DFT results

Calculations on a nanosheet of WMoTe2S2 with HSE06 hybrid DFT yield an ionization potential of 5.33 eV.
Calculations on a (101) slab of diiron boride (I4/mcm, #140) (8.0 Å thick film) with r2SCAN meta-GGA yield a density of states within about 0.2 eV of the Fermi level of 0.432 states/eV per atom, a spin polarisation near the Fermi level of -31.85 % and a largest spin moment on one atom of 2.683 μB.
With DFT (PBE), we obtain for Mg(Li) in lithium tin trichloride (R3c, #161) (1 of 6 replaced) a net spin moment of the cell of 1 μB.
When CdTe (F-43m) is measured, the electron affinity is 4.28 eV (p-type). With DFT (PBEsol), we obtain for a (110) slab of cadmium telluride (11.5 Å thick film) an electron affinity of 3.93 eV.
Calculations on a sheet of W2TaMoSe8 with DFT (PBE) (remark: doubtful) yield a density of states within about 0.4 eV of the Fermi level of 0.357 states/eV per atom.
Calculations on Pb4Sn3S2Se5 (C2, #5) with DFT (PBEsol) yield a lattice constant a of 7.317 Å, a lattice constant b of 29.61 Å and a lattice constant c of 4.221 Å.
Calculations on Pb(Sb) (next to 8 Cu and 4 Ni) in Ni3Cu3Sb2 (P-4m2, #115) (1 of 8 replaced) with r2SCAN meta-GGA yield a density of states within about 0.4 eV of the Fermi level of 0.488 states/eV per atom.
Calculations on the (101) surface of L10 NiFe (P4/mmm) (8.2 Å film) with DFT (PBEsol) (remark: doubtful: it includes the strain energy of another functional's geometry) yield a surface energy of 2.77 J/m².
With optB88-vdW, we obtain for a sheet of HfTaS2Se2 (Pm) (1 layer) (remark: doubtful) a work function of 5.30 eV.
Calculations on the (100) surface of FeCo4 (C2/m) (7.1 Å film) with EAM (force field) yield a surface energy of 2.19 J/m².
With DFT (PBEsol), we obtain for Hf2Zr4CN5 (P3m1, #156) a density of states within about 0.4 eV of the Fermi level of 0.280 states/eV per atom.
Calculations on neutral O(i) in Sr4PtAu3As4 (P63/mmc, #194) (cell size N_atoms = 24) with DFT (PBE) yield a density of states within about 0.4 eV of the Fermi level of 0.168 states/eV per atom.
Calculations on Ga6Te4SeS (Cm) with r2SCAN+D3(BJ) yield a density of 5.044 g/cm³, a mean distance to the nearest neighbour of 2.484 Å, a lattice constant a of 17.62 Å, a lattice constant b of 3.956 Å, a lattice constant c of 10.22 Å and a β of the conventional cell of 106.0 °.
In the lab, bulk PbS0.5Se0.5 (alloy, Fm-3m) shows a band gap of 0.33 eV (300 K). With DFT-LDA, we obtain for the (110) surface of Pb2SSe (P4/mmm) (6.0 Å film) a calculated band gap of 1.29 eV.
In experiments on In0.25Ga0.75N (alloy, wurtzite, P63mc), the band gap is 2.71 eV (film, spectroscopic ellipsometry). Calculations on a (010) slab of ordered In0.25Ga0.75N (Cm, #8) (4.9 Å thick film) with r2SCAN+D3(BJ) yield a calculated band gap of 1.24 eV.
Calculations on MgCd2PAs (P3m1, #156) with DFT (PBEsol) yield a lowest optical phonon at the zone centre (negative if imaginary) of 72.65 cm⁻¹.
Calculations on SiSeS (I212121, #24) with GLLB-SC yield a calculated band gap of 4.36 eV.
With DFT (PBEsol), we obtain for bismuth antimonide (R3m, #160) (remark: doubtful: the gap is so narrow that the bands may be crossed or inverted) a calculated smallest direct gap of 0.361 eV.
With DFT (PBE), we obtain for the (11-20) surface of NiPt (R-3m) (6.8 Å film) a net magnetic moment of 0.57 μB per atom.
Calculations on a (100) slab of RuPdNiSi6 (I4mm, #107) (7.8 Å thick film) with DFT (PBEsol) yield a work function of 4.97 eV.
With SevenNet-0 (machine-learned potential), we obtain for GdYIn2O6 (Cm, #8) (remark: doubtful: the cell and its end members may not have kept one structure) an energy of mixing from GdInO3 and YInO3 in the C2/m structure of 0.790 meV/atom.
With r2SCAN meta-GGA, we obtain for YTh3 (Pm-3m, #221) a bulk modulus of 51 GPa.
In experiments on Mg (P63/mmc), a = 3.209, c = 5.209 Å (hcp). Calculations on hcp Mg (P63/mmc) with r2SCAN meta-GGA (remark: doubtful: the k-mesh, or the interpolation on it, may be too coarse) yield a lattice constant a of 3.145 Å, a lattice constant c of 5.252 Å and a mean distance to the nearest neighbour of 3.145 Å.
With MACE-MPA-0+D3(BJ) (machine-learned potential), we obtain for InGaSSe (R3m, #160) a volume of 25.6 Å³ per atom.
Calculations on a (100) slab of SrCu2O3 (Pmmn, #59) (4.0 Å thick film) with r2SCAN meta-GGA yield an electron affinity of 4.38 eV.
With PBE+D3(BJ), we obtain for SnPtS4 (C2/m) a volume of 20.8 Å³ per atom.
With WC, we obtain for a (001) slab of CaAg (Cmcm, #63) (7.0 Å thick film) a work function of 3.28 eV.
With DFT (PBE), we obtain for Ba(Lu) in lutetium fluoride (P-3m1, #164) (1 of 9 replaced) a lattice constant a of 3.947 Å and a mean distance from the doped site to its 8 nearest neighbours of 2.564 Å.
With bond-order (force field), we obtain for ordered CdSe0.8Te0.2 (I-4m2, #119) a shear modulus (Hill average) of 19.38 GPa, a Young's modulus (Hill average) of 51.43 GPa, an elastic constant C11 of 76.75 GPa, an elastic constant C12 of 31.37 GPa, an elastic constant C13 of 40.18 GPa and an elastic constant C33 of 69.54 GPa.
Calculations on neutral Sb(i) in ordered Sb2S0.5Te2.5 (P1, #1) (cell size N_atoms = 30) with r2SCAN+D4 yield a calculated gap between filled and empty levels of 0.000 eV.
With DFT (PBE), we obtain for the (11-20) surface of θ-TaN (P-6m2) (8.9 Å film) a density of states within about 0.2 eV of the Fermi level of 0.522 states/eV per atom.
Calculations on Al4GeO8 (C2/m, #12) with MACE-MPA-0 (machine-learned potential) yield a lowest optical phonon at the zone centre (negative if imaginary) of 156.9 cm⁻¹.